{"formula": "SnVSeTe3", "sg": "P3m1", "xc": "rev-vdW-DF2", "cell volume per atom [Å³/atom]": 27.2}
{"formula": "α-PbO₂", "case": "+1% biaxial strain in the (100) plane", "xc": "LDA", "remark": "doubtful: it relaxed to a cell whose proportions differ from the given one's by over 8%", "cell volume per atom [Å³/atom]": 13.2, "experimental value": "unstrained PbO2 (Pbcn): volume = 13.49 Å³/atom (diffraction)"}
{"formula": "In2GaPAs2", "sg": "P3m1", "xc": "PET-OMAD-S (machine-learned potential)", "cell volume per atom [Å³/atom]": 25.5}
{"formula": "BiP₆", "sg": "C2/m", "xc": "PBEsol", "cell volume per atom [Å³/atom]": 18.4}
{"formula": "In₅RhCe", "sg": "P4/mmm", "xc": "PBE", "cell volume per atom [Å³/atom]": 24.0}
{"formula": "GaIn₄P₂As₃", "sg": "R3m", "xc": "MACE-MPA-0 (machine-learned potential)", "cell volume per atom [Å³/atom]": 27.4}
{"formula": "In₂Ni₄MnSc", "sg": "R3̄m", "xc": "MACE-MPA-0 (machine-learned potential)", "cell volume per atom [Å³/atom]": 14.8}
{"formula": "Al₂GaInZn₂O₈", "sg": "Pm", "xc": "MACE-MPA-0 (machine-learned potential)", "cell volume per atom [Å³/atom]": 11.1}
{"formula": "LiNbO3-type TaLiO₃", "xc": "SevenNet-l3i5+D3(BJ) (machine-learned potential)", "cell volume per atom [Å³/atom]": 10.6, "experimental value": "volume = 10.57 Å³/atom (293 K, diffraction)"}
{"formula": "NbW₂RuO₈", "sg": "Cmmm", "case": "at 12 GPa", "xc": "PET-MAD-S 1.6 (machine-learned potential)", "cell volume per atom [Å³/atom]": 10.7}
{"formula": "MnS", "sg": "P6₃/mmc", "case": "-2.4% uniaxial strain along [11-20]", "xc": "PET-OMat-S (machine-learned potential)", "cell volume per atom [Å³/atom]": 14.9, "experimental value": "unstrained MnS (F-43m): volume = 21.95 Å³/atom (diffraction)"}
{"formula": "hexagonal BN", "case": "at 2 GPa", "xc": "rev-vdW-DF2", "cell volume per atom [Å³/atom]": 8.5, "experimental value": "BN (P63/mmc) at ambient pressure: volume = 9.04 Å³/atom (diffraction)"}
{"formula": "t-Te", "xc": "PBE+D3(BJ)", "cell volume per atom [Å³/atom]": 32.8, "experimental value": "volume = 33.99 Å³/atom (diffraction)"}
{"formula": "MnP-type NiSi", "case": "-1% biaxial strain in the (001) plane", "xc": "PET-MAD-S 1.6 (machine-learned potential)", "cell volume per atom [Å³/atom]": 11.8, "experimental value": "unstrained NiSi (Pnma): volume = 12.10 Å³/atom (diffraction)"}
{"formula": "K2SeBr6", "sg": "Fm-3m", "case": "-0.5% uniaxial strain along [110]", "xc": "r²SCAN", "cell volume per atom [Å³/atom]": 32.0, "experimental value": "unstrained K2SeBr6 (Fm-3m): volume = 30.91 Å³/atom (diffraction)"}
{"formula": "PdLaKO₃", "sg": "C2/m", "xc": "SevenNet-l3i5 (machine-learned potential)", "cell volume per atom [Å³/atom]": 16.6, "experimental value": "volume = 15.97 Å³/atom (294 K, diffraction)"}
{"formula": "AuAgBr₂", "sg": "P3m1", "xc": "PBE+D3(BJ)", "cell volume per atom [Å³/atom]": 26.4}
{"formula": "Ta₂O₅", "sg": "Cmmm", "xc": "PBEsol", "cell volume per atom [Å³/atom]": 13.8, "experimental value": "Ta2O5 (Pmmm): volume = 12.73 Å³/atom (diffraction)"}
{"formula": "V₂NiFeO₈", "sg": "C2/m", "xc": "PBE+U", "cell volume per atom [Å³/atom]": 11.9}
{"formula": "RuIrCo", "sg": "P3m1", "xc": "MACE-MPA-0 (machine-learned potential)", "cell volume per atom [Å³/atom]": 13.3}
{"formula": "TiSiC₂", "sg": "P3m1", "xc": "RPBE", "cell volume per atom [Å³/atom]": 12.1}
{"formula": "Zn₃MgO₄", "sg": "Pmm2", "case": "at 5 GPa", "xc": "SevenNet-l3i5+D3(BJ) (machine-learned potential)", "cell volume per atom [Å³/atom]": 11.7}
{"formula": "Ni₂FeMn", "sg": "P4/mmm", "xc": "PBE", "cell volume per atom [Å³/atom]": 11.8}
{"formula": "BaAl2HfO6", "sg": "Imm2", "xc": "PBE", "cell volume per atom [Å³/atom]": 11.3}
{"formula": "BiSb", "sg": "F-43m", "xc": "MS2", "cell volume per atom [Å³/atom]": 43.1}
{"formula": "Cd6S4TeSe", "sg": "R3", "xc": "MACE-MPA-0 (machine-learned potential)", "cell volume per atom [Å³/atom]": 28.5}
{"formula": "Cu₂Mg", "sg": "I4/mmm", "case": "+1.5% uniaxial strain along [100]", "xc": "PET-MAD-S 1.6 (machine-learned potential)", "cell volume per atom [Å³/atom]": 13.9, "experimental value": "unstrained Cu2Mg (Fd-3m): volume = 14.42 Å³/atom (diffraction)"}
{"formula": "TiHf₃O₈", "sg": "I4̄2m", "case": "at 8 GPa", "xc": "PET-OMAD-S+D3(BJ) (machine-learned potential)", "cell volume per atom [Å³/atom]": 10.1}
{"formula": "Al₂BN₃", "sg": "P3m1", "xc": "r²SCAN", "cell volume per atom [Å³/atom]": 9.0}
{"formula": "ZnMgF₄", "sg": "I4₁/amd", "xc": "PBE", "cell volume per atom [Å³/atom]": 10.7}
{"formula": "KLi2AuO2", "sg": "I4mm", "xc": "vdW-DF-C09", "cell volume per atom [Å³/atom]": 14.4}
{"formula": "Sn4SSe3", "sg": "Cc", "xc": "r²SCAN+rVV10", "remark": "doubtful: the k-mesh, or the interpolation on it, may be too coarse", "cell volume per atom [Å³/atom]": 26.2}